Calculated properties

compound  space group  system  measured  functional  remark  result
delafossite InAgO2  R-3m, no. 166  -1.2% [1-100] uniaxial strain  unstrained InAgO2 (R-3m): volume = 14.63 Å³/atom (diffraction)  PBEsol  -  mean atomic volume 14.6 Å³/atom
trigonal Y3PBi2  P-3m1, no. 164  -  -  r2SCAN  -  length of lattice vector a 4.282 angstrom; length of lattice vector c 10.72 angstrom; density 6.977 g/cm3; average distance from each atom to its closest neighbor 3.013 angstrom
rhombohedral Cu3Ba2  R-3m, no. 166  -  -  MACE-MPA-0 (machine-learned potential)  -  wavenumber of the lowest-lying optical phonon at the Brillouin zone centre (negative if imaginary) 56.44 cm^-1
monoclinic ordered Mg1.5Zn0.5SiO4  Cm, no. 8  ε = +3% along [001], all other strain components zero  -  MACE-MPA-0 (machine-learned potential)  without LO-TO splitting  highest Γ-point phonon frequency 766 cm^-1
anatase (TiO2)  -  sheared by +3% between the [001] and [100] axes  unstrained TiO2 (anatase, I41/amd): electronic permittivity = 6.25 (at 600 nm), refractive index = 2.55 (in air)  r²SCAN+D3(BJ)-ATM  -  mean electronic dielectric constant ε∞ 6.012; n_avg (long-wavelength limit, mean over directions) 2.452
hexagonal RbCsS  P63/mmc, no. 194  -  -  PBEsol  without LO-TO splitting  highest Γ-point phonon frequency 163 cm^-1
rhombohedral ThLiNSe  R-3m, no. 166  -  -  MACE-MPA-0+D3(BJ) (machine-learned potential)  without LO-TO splitting  highest Γ-point phonon frequency 553 cm^-1
triclinic AlGaZnSeS2Te  P1, no. 1  -  -  AM05  -  mean atomic volume 24.3 Å³/atom
cubic SnPd2Hf  Fm-3m, no. 225  lattice parameters set to LiPd2Sn values  -  PBEsol  -  wavenumber of the lowest-lying optical phonon at the Brillouin zone centre (negative if imaginary) 137.4 cm^-1
tetragonal V2ZrN  P4/nmm, no. 129  -  -  LAK  doubtful: it includes the strain energy of another functional's geometry  ΔEf -0.92 eV per atom
rhombohedral ordered Ga0.5Al0.5N  R-3m, no. 166  -  -  PET-OMAD-S (machine-learned potential)  without LO-TO splitting  highest Γ-point phonon frequency 759 cm^-1
ZnZrF6  R-3  -  -  r2SCAN  -  ΔEf -3.48 eV per atom
hexagonal AlNaPH  P63mc, no. 186  -  -  WC  -  mean atomic volume 17.2 Å³/atom
hexagonal Rb3P  P63/mmc, no. 194  -  -  BLYP  -  mean atomic volume 44.3 Å³/atom
NaLi2S9  Imm2  -  -  r2SCAN  without LO-TO splitting  highest Γ-point phonon frequency 567 cm^-1
rhombohedral VTa2HfC3  R3m, no. 160  -  -  SevenNet-0 (machine-learned potential)  without LO-TO splitting  highest Γ-point phonon frequency 670 cm^-1